Calculated properties

When Lu2ZnS4 (space group Pnma) is calculated with r²SCAN, the magnetization M is 0.00 μB per atom. When beta-NaAlO2 is calculated with the Bethe-Salpeter equation for an X-ray absorption spectrum (on r²SCAN's bands) (remark: at one of O's 2 sites), the X-ray absorption cross section at the first maximum of the oxygen K edge from the Bethe–Salpeter equation is 1.85 Mb. We ran Meep, on r²SCAN+U with the gap of HSE06 on pyrochlore Lu2V2O7 (space group Fd-3m, no. 227) and found that its extinction ratio of the wire grid at 365 nm is 2.4 dB and its optical transmission through the wire-grid polarizer (WGP) at 365 nm is 91 %. When YZr4Ru5 (space group P4/mmm, no. 123) is calculated with r²SCAN, the bulk modulus B is 171 GPa. We ran r²SCAN on Ti3GeO8 (space group P2/m, no. 10) and found that its cell volume per atom is 10.1 Å³/atom. We ran the Wannier-Mott model (on r²SCAN's masses and permittivity) on Sr3Ga3N5 (space group P-1, no. 2) (remark: by the Wannier-Mott model) and found that its calculated binding energy of the exciton associated with the optical gap is 0.07 eV. We ran r²SCAN on YCoGa2 (space group Cmmm, no. 65) and found that its CIELAB chroma C*_ab is 15, its lightness index L* is 79, its a* value is -1, its CIE b* is 15, its smallest eigenvalue of the plasma frequency tensor is 1.33 eV and its intermediate-to-maximum principal plasma frequency ratio is 0.67. We ran derived from displacements and Berry phases for the dielectric response (r²SCAN+U) on Na5Fe3Sb2O10 (space group P1) and found that its lowest polar phonon frequency is 88 cm^-1. We ran Boltzmann transport at a constant relaxation time (r²SCAN's bands fitted to HSE06's, with spin-orbit coupling) on InSbSe (space group Pnma, no. 62) (temperature: 600, bands: hse06, doping: 19) and found that its Seebeck coefficient at 600 K and an electron concentration of 10¹⁹ cm⁻³ in the constant relaxation time approximation is -378 μV/K, its transport effective mass at an electron density of 10¹⁹ cm⁻³ and 600 K is 0.40 m₀, its N_v*K* (n-type, 10¹⁹ cm⁻³, 600 K) is 3.6, its n-type PF_max (600 K, τ = 10 fs) is 30.1 μW/(cm K²), its (S²σ)_max for electron doping along the highest-PF axis (CRTA, τ = 10 fs, T = 600 K) is 42.2 μW/(cm K²) and its ratio of the maximum n-type power factor along the best axis to the worst-axis power factor at the same carrier concentration and 600 K is 2.1. When delafossite CuFeO2 is calculated with Boltzmann equation in r²SCAN+U (remark: without scattering by spins), the lattice thermal conductivity anisotropy κ_max/κ_min at 300 K (r2SCAN+U) is 1.9, the smallest principal value of the r2SCAN+U lattice thermal conductivity tensor at 300 K is 17.14 W/m·K and the orientation-averaged phonon thermal conductivity at T = 300 K from r²SCAN+U Boltzmann transport calculations is 22.28 W/m·K. Experimentally, CuFeO2 (R-3m) has a thermal conductivity of 8.6 W/(m K) (301 K). We ran r²SCAN on PrRh6Ge4 (space group P-6m2, no. 187) and found that its E_form is -0.77 eV/atom. When CaAl9ZrO15(BO3) (space group P6_3/m, no. 176) is calculated with r²SCAN, the bulk modulus B is 219 GPa. We ran HSE06, with r²SCAN's spin-orbit correction on SrPdTeO6 (space group P312) and found that its calculated photodiode band gap is 3.49 eV. We ran r²SCAN on K2Zn3O4 (space group C2/c, no. 15) and found that its magnetization M is 0.00 μB per atom. We ran r²SCAN's bands fitted to HSE06's (with spin-orbit coupling) on Na4ZnP2 (space group R-3m, no. 166) and found that its energy gap E_g of the band structure used, at the HSE06+SOC level is 1.60 eV. We ran AMSET without the carriers' screening of phonons (r²SCAN's bands fitted to HSE06's, with spin-orbit coupling) on AgZnGaTe3 (space group Cm) and found that its p-type power factor anisotropy at 300 K (AMSET, best-axis peak over worst-axis value at the same doping) is 63.8, its peak thermoelectric power factor (PF) for holes along the most favorable axis calculated with AMSET at 300 K is 14.3 μW/(cm K²), its AMSET electrical conductivity at 300 K for a hole concentration of 10¹⁹ cm⁻³ is 138 S/cm and its hole mobility at p = 10¹⁹ cm⁻³ and 300 K (AMSET) is 86 cm²/(V s). We ran r²SCAN with the coupling to phonons on ZrB (space group R-3m, no. 166) and found that its Sommerfeld coefficient γ (r2SCAN, SOC-corrected where applicable) is 1.72 mJ/(mol K²). We ran r²SCAN on Sc3CoSi3 (space group C2/m, no. 12) and found that its ⟨ε_2^inter⟩ (λ = 800–2500 nm) is 31.6, its mean absorption cross section per unit volume of a small sphere in water at wavelengths from 700 to 1350 nm is 6.8 μm² per μm³ and its mean absorption cross section per unit volume of a small sphere in water at wavelengths from 400 to 700 nm is 14.3 μm² per μm³. We ran AMSET, without screening, in r²SCAN with spin-orbit coupling on Zn2Ge2AsP3 (space group C2, no. 5) (temperature: 600, carriers: electrons, doping: 19) and found that its AMSET-predicted Seebeck coefficient α at 600 K for 10¹⁹ cm⁻³ electron doping is -410 μV/K. When the (100) surface of Mo3Ir (space group Pm-3n) is calculated with r²SCAN, the surface energy σ is 3.00 J/m². When ZnGaPS (space group R3m) is calculated with r²SCAN, the calculated density is 4.12 g/cm³, the energy relative to the most stable decomposition products is 25 meV atom⁻¹ and the crystal binding energy relative to isolated atoms is 3.39 eV/atom. We ran r²SCAN on Ba2GdReO6 (space group Fm-3m) and found that its bulk modulus B is 149 GPa. When the (10-10) NiAs-type IrSn surface (space group P6_3/mmc, no. 194) is calculated with r²SCAN, the surface energy σ is 1.32 J/m². When YMo2Co10 (space group Immm, no. 71) is calculated with r²SCAN, the cell volume per atom is 12.7 Å³/atom. When ZnCN2 (space group I-4m2) is calculated with r²SCAN+rVV10, the modulus of rigidity (G) is 17 GPa and the Young's modulus (Y) is 48 GPa. When SrZnSnSe4 (space group Ama2, no. 40) is calculated with an optimally tuned hybrid (PBE-based), the tuned fraction of short-range exact exchange is 33.5 % and the spread of the WF selected for tuning is 2.46 Å². We ran HSE06 on Ba2Sc2O5 (space group Pbam, no. 55) and found that its maximum directional lattice thermal conductivity κ_lat at T = 300 K with the HSE06 hybrid functional is 4.27 W/m·K. When TlSn2Se3 (space group P-3m1, no. 164) is calculated with r²SCAN+rVV10, the calculated density is 6.93 g/cm³, the energy relative to the most stable decomposition products is 27 meV atom⁻¹, the crystal binding energy relative to isolated atoms is 3.35 eV/atom and the DOS(E_F) is 0.55 per eV per atom. When α-TiNBr is calculated with optB86b-vdW, the magnetization M is 0.00 μB per atom. We ran r²SCAN on Ag2MgGeTe4 (space group I-4, no. 82) and found that its ion-clamped dielectric constant (r²SCAN) is 9.85. We ran r²SCAN on Be2Si2As3P (space group C2, no. 5) and found that its average sound velocity v_m is 4.64 km/s, its maximum speed of sound in any direction is 7.23 km/s, its minimum sound velocity over all directions is 3.66 km/s, its characteristic acoustic impedance of the polycrystalline material is 25.5 MRayl and its κ_min (Cahill, 300 K) is 1.03 W/m·K. We ran r²SCAN with independent particles and HSE06's gap, at long wavelengths on Al4C2SeS (space group P3m1, no. 156) and found that its independent-particle birefringence Δn in the long-wavelength limit is 0.080 and its static refractive index in the independent-particle approximation is 2.42.